Calculated properties

## tetragonal HgCd₄Se₅ (I-4, no. 82)
GGA-PBEsol results
remark: without LO-TO splitting
maximum zone-center phonon frequency (no LO-TO splitting): 190 cm^-1

## Na3SbS4 (P-43m)
LDA+SOC results
remark: doubtful: it includes the strain energy of another functional's geometry
formation energy: -0.75 eV atom⁻¹

## trigonal Al₂Tl₂SSe₃ (P3m1, no. 156), biaxial ε∥ = -2%, (0001) plane
r²SCAN results
minimum optical phonon frequency ω_min at the Γ point (imaginary modes negative): 30.84 cm^-1

## orthorhombic Ba₂In₆BiSb (Amm2, no. 38)
PET-OMat-S (machine-learned potential) results
remark: doubtful: it relaxed to a cell whose proportions differ from the given one's by over 8%
formation energy: -0.34 eV atom⁻¹

## monoclinic Ca₄H₆BrCl (C2/m, no. 12)
r2SCAN+D3(BJ) results
remark: without LO-TO splitting
maximum zone-center phonon frequency (no LO-TO splitting): 1179 cm^-1

## half-Heusler NbIrGe (F-43m, no. 216), -1.5% strain applied along the [111] axis
r²SCAN results
cell volume per atom: 17.8 A^3/atom
experiment: unstrained NbIrGe (Pnma): volume 15.52 Å³/atom (diffraction)

## LuSc3S4F4 (I4mm), +1.5% biaxial strain in the (110) plane
r²SCAN results
remark: doubtful
mean electronic dielectric constant ε∞: 6.963
directionally averaged long-wavelength refractive index: 2.639

## tetragonal MgZr₃ (I4/mmm, no. 139), biaxial ε∥ = +0.75%, (001) plane
r²SCAN results
remark: doubtful: the average over energy may be far from the value at the Fermi level itself, and can even change the other way
density of states N(E) averaged over approximately EF ± 0.2 eV: 0.784 states/eV per atom

## Zr3PbO8 (I-42m)
GGA-PBEsol results
average electron effective mass: 0.84 mₑ

## tetragonal TiAu₂Cu (P4mm, no. 99)
GGA-PBEsol results
directionally averaged resistivity–mean free path product: 14.50 10⁻¹⁶ Ω m²
basal-plane ρλ: 14.34 10⁻¹⁶ Ω m²
ρ × λ parallel to the c axis: 14.84 10⁻¹⁶ Ω m²

## trigonal GeBi₄Te₇ (P-3m1, no. 164), -2.4% [11-20] uniaxial strain, lateral dimensions fixed
DD-r2SCANH results
calculated energy band gap: 0.77 eV
experiment: unstrained GeBi4Te7 (P-3m1): band gap 0.22 eV (0 K)

## orthorhombic Ta₃Nb₅Pt₂ (Amm2, no. 38), +3.6% [010]/[100] shear strain
LDA results
density of states N(E) averaged over approximately EF ± 0.2 eV: 1.071 states/eV per atom
strain energy: 5.676 meV/atom
shearing stress (τ): 3.156 GPa

## TiV2Ga3 (Cmmm)
r²SCAN results
remark: without LO-TO splitting
maximum zone-center phonon frequency (no LO-TO splitting): 317 cm^-1

## orthorhombic Ba₃TaN₃ (Cmcm, no. 63)
r²SCAN results
average electron effective mass: 0.43 mₑ

## monoclinic CaFeOTe (P2₁/m, no. 11)
r²SCAN results
harmonic average of the effective mass of holes over crystal directions: 1.926 mₑ
largest normal-mode wavenumber at the simulation cell's Brillouin-zone center: 534.2 cm^-1

## tetragonal TaRu₂Al₃ (P4mm, no. 99)
r²SCAN results
ρ × λ parallel to the c axis: 46.16 10⁻¹⁶ Ω m²

## trigonal Ti₂SiMoC₄ (P3m1, no. 156)
HSE results
cell volume per atom: 12.1 A^3/atom

## monoclinic SrP₃ (C2/m, no. 12)
GGA-PBEsol results
calculated minimum direct energy gap: 0.717 eV

## zinc-blende AlP (F-43m)
r²SCAN results
remark: without LO-TO splitting
maximum zone-center phonon frequency (no LO-TO splitting): 439 cm^-1
experiment: zone-centre TO phonon 439.4 cm⁻¹ (zincblende, single crystal)

## orthorhombic Rh₅Sn₃ (Cmmm, no. 65)
r²SCAN results
lattice constant a: 7.337 angstrom
unit cell dimension b: 8.411 angstrom
unit cell dimension c: 4.141 angstrom
density: 11.31 g/cc
average nearest-neighbor distance: 2.693 angstrom

## tetragonal Ta₂Ru (I4/mmm, no. 139)
PET-OMAD-S (machine-learned potential) results
cell volume per atom: 16.2 A^3/atom

## trigonal RaMgAsH (P3m1, no. 156)
mTASK results
remark: doubtful
harmonic average of the effective mass of holes over crystal directions: 0.746 mₑ

## tetragonal Hf₃Mo₂Pd (P4/mmm, no. 123)
r2SCAN-L results
remark: doubtful: it includes the strain energy of another functional's geometry
formation energy: -0.28 eV atom⁻¹

## tetragonal La₃RhZn₂ (P4/mmm, no. 123)
HISS+SOC results
calculated energy band gap: 0.00 eV